WC gives CuInS2 (P3m1) an atomic volume of 21.1 Å³ per atom. Measurements on CuInS2 (I-42d) find a volume of 21.04 Å³/atom (diffraction).

OFR2 gives Pb₃WO₆ (C2/m) an atomic volume of 15.3 Å³ per atom.

r2SCAN gives RbK₄AgO₂Te (P4/mmm) an atomic volume of 30.7 Å³ per atom.

r2SCAN-L gives Hf₂Co (I4/mcm) an atomic volume of 17.8 Å³ per atom.

r2SCAN gives BaFe2C2 (I4/mmm) (-1.5% biaxial strain in the (001) plane) an atomic volume of 13.5 Å³ per atom.

r2SCAN gives Ba₂NiHg (R3m) an atomic volume of 39.1 Å³ per atom.

PET-OMat-S (machine-learned potential) gives Fe₈Al (I4/mmm) an atomic volume of 11.6 Å³ per atom.

PBEsol predicts that Sr₄ZnCdP₂As₂ (Pm) has an atomic volume of 27.9 Å³ per atom.